## CaScSi (I4/mmm, No. 139)
DFT-r2SCAN results
volume: 24.4 Å³ per atom

## Rb2Zn3O4 (C2/c, No. 15)
r2SCAN (on a learned potential's structures, which DFT didn't relax again where its forces were small, with any size correction from that potential's own relaxations) results
migration barrier for Zn by vacancies: 0.90 eV

## KHF2 (Pnnm), (201) surface
r2SCAN+rVV10 results
surface energy: 0.27 J/m²

## orthorhombic GeS
r2SCAN+D4 results
density: 4.09 g/cm³
energy above competing phases: 16 meV/atom
lab value: density = 4.2 g/cm³ (orthorhombic, B16 type)

## TaON (100) surface (I41md, No. 109)
DFT-r2SCAN results
surface energy: 1.03 J/m²

## CaAu (210) surface (Pm-3m, No. 221)
DFT-PBE results
surface energy: 0.75 J/m²

## WMoAl4 (P6222, No. 180)
a learned potential, on a structure that the potential relaxed and DFT didn't results
volume by a learned potential, on a structure that it relaxed and DFT didn't: 15.20 Å³ per atom
formation energy by a learned potential, on a structure that it relaxed and DFT didn't: -0.102 eV per atom
energy above rivals by a learned potential, on a structure that it relaxed and DFT didn't: 162 meV per atom

## chalcopyrite-type ZnSnSb2
r2SCAN+rVV10 results
volume: 31.1 Å³ per atom

## Sr2Pd6Tl (201) surface (C2/m, No. 12)
DFT-r2SCAN results
work function: 3.89 eV

## Na3VO4 (R3c, No. 161)
DFT-r2SCAN results
density: 2.75 g/cm³
energy above competing phases: 27 meV/atom
cohesive energy: 4.72 eV/atom
lab value: Na3VO4 (cubic): density = 2.722 g/cm³

## CsKSi2H6 (R-3m, No. 166)
r2SCAN+U ΔSCF estimate results
estimated depth of Eu²⁺'s 5d level below the conduction band: 1.26 eV

## Ti3Mo2Ga2C4 (R-3m, No. 166)
DFT-r2SCAN results
formation energy: -0.65 eV per atom

## SrAu2 (Imma, No. 74)
DFT-PBE results
formation energy: -0.74 eV per atom

## Li4Re4O7SeF16 (P1, No. 1)
r2SCAN+rVV10 results
volume: 12.7 Å³ per atom

## SnSe with 10^19.08 sodium dopant atoms per cubic centimetre, synthesized at 570 °C with the anion share set to 1
VASP (PBEsol with hybrid band edges) results
remark: in holes, at the solubility limit
log10 of the doping limit per cm³: 20.21

## PrMg2 (P4/nmm, No. 129)
DFT-r2SCAN results
remark: 4f moments left out; the magnetic order is undecided
magnetic moment: 0.04 μB per atom

## Ca4LaO5 (I4/mmm, No. 139)
DFT-r2SCAN results
volume: 14.6 Å³ per atom

## threefold vacancy beside Sn and Nb in polar HfO2 at Δμ(O) = −2 eV
Our DFT code (r2SCAN, Freysoldt) results
depth of the first electron: 3.05 eV
optical depth of the first electron: 4.44 eV
binding energy: -0.0113 eV

## RbCdPO4 (P63, No. 173)
r2SCAN+rVV10 results
magnetic moment: 0.00 μB per atom

## K2Li6Pd (R-3m, No. 166)
DFT-r2SCAN results
volume: 29.5 Å³ per atom

## MnIBr (P2221, No. 17)
PET-OMat, harmonic (on a structure that the potential relaxed and DFT didn't) results
lowest optical phonon at Γ (negative if imaginary) by a learned potential: 41 cm⁻¹
highest phonon at Γ without the LO shift by a learned potential: 221 cm⁻¹
lowest phonon among the waves that double the cell (negative if imaginary) by a learned potential: 9 cm⁻¹
most imaginary phonon (negative, or 0 if there is none) by a learned potential: 0 cm⁻¹
top of the phonon spectrum by a learned potential: 228 cm⁻¹
mean phonon frequency by a learned potential: 101 cm⁻¹

## LuZrSb (I4/mmm, No. 139)
r2SCAN+rVV10 results
formation energy: -0.86 eV per atom

## KPbZrF7 (Cmcm, No. 63)
DFT-r2SCAN results
formation energy: -3.41 eV per atom

## Pb2CrO5 (C2/m, No. 12)
DFT-r2SCAN results
volume: 16.2 Å³ per atom
lab value: volume = 15.86 Å³/atom (diffraction)